{"compound": "SrAuBi", "space_group": "F-43m", "system": "(110) face, 5.0 Å slab", "method": "BEEF-vdW", "electron affinity χ [eV]": 3.0}
{"compound": "molybdenum sesquioxide", "space_group": "R-3c", "method": "PBEsol+DMFT", "maximum long-time d-shell magnetic moment in the paramagnetic phase [Bohr magnetons]": 0.000, "largest instantaneous d-shell magnetic moment [Bohr magnetons]": 1.626, "mass enhancement m*/m": 1.138}
{"compound": "YSc2ZrSb2", "space_group": "I4mm", "system": "(100) surface, 8.3 Å film", "method": "MACE-MPA-0 (machine-learned potential)", "surface energy per unit area [J m-2]": 1.0}
{"compound": "Zr₃RuFe₂", "space_group": "P4/mmm", "system": "neutral Zr monovacancy (VZr) (14-fold site), 24-atom simulation cell, with respect to the elemental phases", "method": "r²SCAN", "remark": "doubtful", "energy of formation [eV]": 3.7}
{"compound": "Sr3V2O8", "space_group": "R-3m", "system": "Rh substituting for Sr (10-fold site), 1 in 6", "method": "BLYP", "remark": "doubtful", "calculated maximum bandgap in the neighbourhood of the Fermi energy [eV]": 1.714, "experimental value": "undoped Sr3V2O8 (R-3m): band gap 3.45 eV (powder, 295 K, UV-visible diffuse reflectance)"}
{"compound": "TiSnSi₂O₈", "space_group": "Pmmm", "method": "MACE-MPA-0 (machine-learned potential)", "θ_D from elastic constants [K]": 769.7}
{"compound": "TiPt₄Se₅Te₅", "space_group": "P3m1", "system": "neutral native Ti interstitial (Tiᵢ), 45-atom simulation cell, with respect to the elemental phases", "method": "HSE06+D3(BJ)", "remark": "doubtful: it includes the strain energy of another functional's geometry", "energy of formation [eV]": -1.9}
{"compound": "BeZn₂SeTe₂", "space_group": "P3m1", "system": "(11-20) face, 8.2 Å slab", "method": "BEEF-vdW", "calculated lowest direct band-gap energy E_dir [eV]": 1.979}
{"compound": "Co₄Pt₅Cu", "space_group": "P4/mmm", "method": "EAM (force field)", "mean atomic volume [A^3/atom]": 13}
{"compound": "Y₃SnTe₂", "space_group": "C2/m", "system": "Bi substituting for Y (BiY) (site 2 of 2), substituted fraction x = 1/15", "method": "r2SCAN+SOC", "density of states N(E) averaged over approximately E_F ± 0.4 eV [states/eV per atom]": 0.335}
{"compound": "Mg₆Y₂Zr", "space_group": "P6/mmm", "system": "neutral H in an interstitial position (Hᵢ), 27-atom simulation cell, with respect to the elemental phases", "method": "PBEsol", "energy of formation [eV]": -0.7}
{"compound": "Cs₂VCl₄Br₂", "space_group": "I4/mmm", "system": "Sr substituting for Cs (Sr_Cs), substituted fraction x = 1/8", "method": "r2SCAN+D3(BJ)", "density of states N(E) averaged over approximately E_F ± 0.4 eV [states/eV per atom]": 0.223, "spin polarization P close to the Fermi level [%]": 99.81, "total spin magnetic moment of the cell [Bohr magnetons]": 5, "largest local magnetic moment (spin contribution) [Bohr magnetons]": 1.425}
{"compound": "Ti₂Ta₅Nb", "space_group": "I4/mmm", "system": "neutral Ta monovacancy (VTa) (next to 8 Ta), 32-atom simulation cell, with respect to the elemental phases", "method": "HSE06", "remark": "doubtful: it includes the strain energy of another functional's geometry", "energy of formation [eV]": 2.5}
{"compound": "Pt₂S₃Te", "space_group": "Pm", "method": "SOGGA", "density of states N(E) averaged over approximately E_F ± 0.4 eV [states/eV per atom]": 0.215}
{"compound": "NaLiTe", "space_group": "Pnma", "method": "PBEsol", "calculated lowest direct band-gap energy E_dir [eV]": 2.333}
{"compound": "MnNi₆Al", "space_group": "P4/mmm", "method": "MACE-MPA-0 (machine-learned potential)", "mean atomic volume [A^3/atom]": 11}
{"compound": "MgCdSTe", "space_group": "R3m", "system": "(11-20) face, 4.3 Å slab", "method": "N12", "remark": "doubtful: it includes the strain energy of another functional's geometry", "surface energy per unit area [J m-2]": 0.2}
{"compound": "Nb₃S₄", "space_group": "P6₃/m", "system": "C substituting for S (CS) (4-fold site), 6.25% C-doped", "method": "PBEsol", "density of states N(E) averaged over approximately E_F ± 0.4 eV [states/eV per atom]": 0.403}
{"compound": "TaMn₂B₄", "space_group": "Immm", "method": "PBEsol+DMFT", "maximum long-time d-shell magnetic moment in the paramagnetic phase [Bohr magnetons]": 1.488, "largest instantaneous d-shell magnetic moment [Bohr magnetons]": 2.334}
{"compound": "ZrCrGe", "space_group": "P-62m", "system": "(10-10) face, 5.8 Å slab", "method": "r²SCAN", "work function φ [eV]": 3.7}
{"compound": "Hf₃TiP₄", "space_group": "P3m1", "system": "(11-20) face, 5.4 Å slab", "method": "rev-vdW-DF2", "density of states N(E) averaged over approximately E_F ± 0.2 eV [states/eV per atom]": 0.471}
{"compound": "RhPd₅", "space_group": "P4/mmm", "method": "r²SCAN", "mean atomic volume [A^3/atom]": 15}
{"compound": "In2Al3Sb5", "space_group": "Imm2", "method": "sX-LDA", "calculated band gap [eV]": 0.8}
{"compound": "SnWMoS₆", "space_group": "Cm", "system": "nanosheet, 1L", "method": "r2SCAN+D3(BJ)", "calculated lowest direct band-gap energy E_dir [eV]": 0.669}
{"compound": "V2IrRh5", "space_group": "Amm2", "method": "MS-B86bl", "mean atomic volume [A^3/atom]": 13}
{"compound": "Na₃CrSiCO₇", "space_group": "P2₁/m", "method": "PET-OMat-S+D3(BJ) (machine-learned potential)", "isotropic shear modulus μ (Hill approximation) [GPa]": 29.86, "modulus of elasticity (Hill average) [GPa]": 79.59, "Poisson's ratio ν_H in the Hill approximation": 0.333, "longitudinal acoustic velocity (polycrystalline average) [km/s]": 6.305, "polycrystalline transverse sound velocity [km/s]": 3.157, "θ_D from elastic constants [K]": 465.2}
{"compound": "Nb₃CoRh₂", "space_group": "C2/m", "method": "GAM", "calculated band gap [eV]": 0.0}
{"compound": "Hf₂SiGeO₈", "space_group": "I-4m2", "method": "MACE-MPA-0 (machine-learned potential)", "mixing enthalpy with respect to I41/amd HfSiO₄ and I41/amd HfGeO₄ [meV/atom]": 3.476}
{"compound": "PtAu", "space_group": "P63/mmc", "system": "(10-10) surface, 7.3 Å film", "method": "HISS", "calculated band gap [eV]": 0.0, "experimental value": "bulk Au0.5Pt0.5 (alloy): band gap 0 eV (metallic, no gap)"}
{"compound": "Zr₃TaSe₈", "space_group": "C2/m", "system": "nanosheet, 1L", "method": "r2SCAN+D3(BJ)-ATM", "work function φ [eV]": 5.1}
{"compound": "NbFeGe", "space_group": "Pnma", "system": "(010) face, 9.5 Å slab", "method": "r²SCAN", "calculated band gap [eV]": 0.0}
{"compound": "InGa₃Al₂As₆", "space_group": "C2", "system": "(100) face, 12.1 Å slab", "method": "HSE06", "calculated band gap [eV]": 1.6}